1T-PdSe2 [P-3m1], +1% uniaxial strain along [1-100] by DFT (LDA) => V/N 18.7 Å^3/atom; vs experimental value: unstrained PdSe2 (Pbca): volume 21.20 Å³/atom (diffraction)
Ni3Au [I4/mmm] by MACE-MPA-0 (machine-learned potential) => V/N 12.7 Å^3/atom
Co3AlCu2 [Amm2] by DFT (PBEsol) => V/N 11.1 Å^3/atom
CrSb2 [Pnn2], -1% [100] uniaxial strain by PET-OMat-S (machine-learned potential) => V/N 23.7 Å^3/atom; vs experimental value: unstrained CrSb2 (Pnnm): volume 22.59 Å³/atom (diffraction)
TaW6Mo [P4/mmm] by SevenNet-0 (machine-learned potential) => V/N 16.4 Å^3/atom
CdNiC2O6 [R-3] by DFT (PBEsol) => V/N 10.0 Å^3/atom
Li2AuSb [F-43m], +0.75% [110] uniaxial strain by DFT (LDA) => V/N 16.9 Å^3/atom; vs experimental value: unstrained Li2AuSb (F-43m): volume 16.71 Å³/atom (diffraction)
BaFeRhO6 [P312], under 1.5 GPa by r2SCAN-L (remark: doubtful) => V/N 13.9 Å^3/atom
SrAu2S2 [P-3m1] by PET-OMAD-S (machine-learned potential) => V/N 22.3 Å^3/atom
Ca3Au2AgTl3 [P-62m] by DFT (r2SCAN) => V/N 24.6 Å^3/atom
Ge2Si3C7 [Amm2], under 1 GPa by rev-vdW-DF2 => V/N 13.0 Å^3/atom
Y3Se2S2 [C2/m] by MACE-MPA-0 (machine-learned potential) => V/N 27.1 Å^3/atom
Ru4Rh [I4/m] by SevenNet-l3i5 (machine-learned potential) => V/N 14.0 Å^3/atom
TaSn [F-43m] by MACE-MPA-0 (machine-learned potential) => V/N 30.7 Å^3/atom
FePt3 [R-3m] by DFT (r2SCAN) => V/N 14.7 Å^3/atom; vs experimental value: FePt3 (Pm-3m): volume 14.42 Å³/atom (diffraction)
NbVI6 [P-31m], +0.75% [11-20] uniaxial strain by r2SCAN+D3(BJ) => V/N 36.2 Å^3/atom
Mn2IrCo2CuAl2 [P-4m2], P-4m2 ordered phase, 100% dissimilar pairs by DFT (PBEsol) => V/N 12.1 Å^3/atom
CsCl-type HfRu by PET-OMat-S (machine-learned potential) => V/N 17.0 Å^3/atom; vs experimental value: volume 16.77 Å³/atom (diffraction)
wurtzite MgSe [P63mc], -1.5% uniaxial strain along [11-20] by MN15 => V/N 26.4 Å^3/atom
U3Si [I4/mmm], initialized in the C2/m phase by MS-PBEl => V/N 18.2 Å^3/atom; vs experimental value: U3Si (Pm-3m): volume 20.52 Å³/atom (diffraction)
NiPd2Co [I4/mmm] by DFT (r2SCAN) (remark: doubtful: it relaxed to a cell whose proportions differ from the given one's by over 8%) => V/N 13.2 Å^3/atom
PtPd3P [C2/m], +1% biaxial strain in the (001) plane by mBEEF => V/N 14.9 Å^3/atom
C6H16O4P2 [P-1], under 2 GPa by HSE06+D3 => V/N 7.9 Å^3/atom; vs experimental value: C6H16O4P2 (P-1) at ambient pressure: volume 9.21 Å³/atom (294 K, diffraction)
Sr2Ta2O7 [C2/m] by SevenNet-0 (machine-learned potential) => V/N 18.3 Å^3/atom; vs experimental value: Sr2Ta2O7 (Cmc21): volume 13.84 Å³/atom (diffraction)